DFT results

At the PET-MAD-S 1.6 (machine-learned potential) level, HfMo₂N₃ (hafnium molybdenum nitride) [P6̄m2] (-2.4% biaxial strain in the (0001) plane) shows a V/N of 10.3 Å³ per atom. According to PBE+D3, hexagonal Li₃P has a V/N of 13.9 Å³ per atom. Experimentally, Li3P (P63/mmc) has a volume of 14.63 Å³/atom (167 K, diffraction). According to MACE-MPA-0 (machine-learned potential), NbO₂ (niobium oxide) [I4₁/a] (+1.5% biaxial strain in the (001) plane) has a V/N of 12.4 Å³ per atom. At the PBE level, Ni₂Pt₂GeSi₃ [Pm] (at 5 GPa) shows a V/N of 13.9 Å³ per atom. According to PBEsol, TaNbVN₃ (tantalum niobium vanadium nitride) [P3m1] (at 6 GPa) has a V/N of 9.6 Å³ per atom. According to PBEsol, gamma-TiCu [P4/nmm] (at 3 GPa) has a V/N of 13.6 Å³ per atom. Experiment gives TiCu (P4/nmm) at ambient pressure a volume of 14.22 Å³/atom (diffraction). According to PBEsol, Na₄Mg₂SeS₃ [Fmm2] (+1.5% uniaxial strain along [010]) has a V/N of 25.4 Å³ per atom. According to PBE, CuAu-ordered GaP₀.₅As₀.₅ (-1% biaxial strain in the (001) plane) has a V/N of 22.3 Å³ per atom. At the PBEsol level, TaSiCSn [Pmm2] (at 20 GPa) shows a V/N of 14.7 Å³ per atom. According to PET-OMAD-S (machine-learned potential), H₂SnMoO₆ [R3̄] has a V/N of 8.8 Å³ per atom. According to Stillinger-Weber (force field), CdHgTe2 [P-4m2] (+1% uniaxial strain along [100]) has a V/N of 34.0 Å³ per atom. According to SevenNet-l3i5 (machine-learned potential), LuTaO4 [P-4m2] has a V/N of 11.2 Å³ per atom. Measurements on LuTaO4 (P2/c) find a volume of 11.92 Å³/atom (diffraction). At the LDA level, Ru₃Pt intermetallic [Pmm2] shows a V/N of 13.5 Å³ per atom. At the WC level, antiperovskite Sc₃TlC shows a V/N of 18.3 Å³ per atom. According to PW91, LiBS₂ [R3m] (at 2 GPa) has a V/N of 14.9 Å³ per atom. At the PBEsol level, W3MoO12 [P4/mmm] (+0.5% biaxial strain in the (001) plane) shows a V/N of 13.9 Å³ per atom.